orthorhombic CoNi₁₄In₇ (Amm2, orthorhombic), compare: mixture
functional: RPBE
RPBE equilibrium volume: 14.80 Å³ per atom
formation energy computed using the RPBE functional: -0.057 eV atom⁻¹
largest magnetic moment on any atom in GGA-RPBE: 1.54 Bohr magnetons

tetragonal Fe₂O(AsO₄) (I4₁/amd, tetragonal)
functional: DFT (r2SCAN)
magnetic moment per atom: 0.00 μ_B/atom

triclinic K₂S₂O₇ (P1, triclinic)
functional: DFT (r2SCAN)
magnetic moment per atom: 0.00 μ_B/atom

cubic PbO (P2₁3, cubic)
functional: hybrid DFT (HSE06)
calculated minimum direct energy gap: 3.13 eV
experiment: PbO (P4/nmm): smallest direct gap = 2.84 eV (300 K, optical absorption)

PdTa2S6 (C2/m)
functional: DFT (PBE)
ΔH_f: -0.86 eV atom⁻¹

Ba4LaSbSe4 (P4/nmm)
functional: DFT (PBE)
ΔH_f: -1.91 eV atom⁻¹

B1 SrSe
functional: G0W0@r2SCAN, before the exciton
calculated G0W0 band gap without excitonic effects: 4.04 eV

hexagonal NiIn (P6/mmm, hexagonal)
functional: BEEF-vdW
ΔH_f: -0.16 eV atom⁻¹
experiment: formation enthalpy = -47.35 kJ/mol (298.15 K, experimental value quoted from Schmid)

hexagonal Ni₂Si
functional: DFT (r2SCAN)
discrepancy between the Ni d states below the Fermi level and those of Pd: 0.23 eV

monoclinic K₂CoO₂ (P2₁/c, monoclinic)
functional: DFT (r2SCAN)
ΔH_f: -1.36 eV atom⁻¹

Sr6Sn2Ge (P-62m)
functional: DFT (r2SCAN)
crystallographic density D_x: 4.18 g/cm3
E_hull (compound itself excluded from the hull): 39 meV per atom
cohesive energy: 3.03 eV atom⁻¹
Fermi-level density of states: 0.01 per eV per atom

Cd3O2Cl2 (P21/c)
functional: DFT (r2SCAN)
magnetic moment per atom: 0.00 μ_B/atom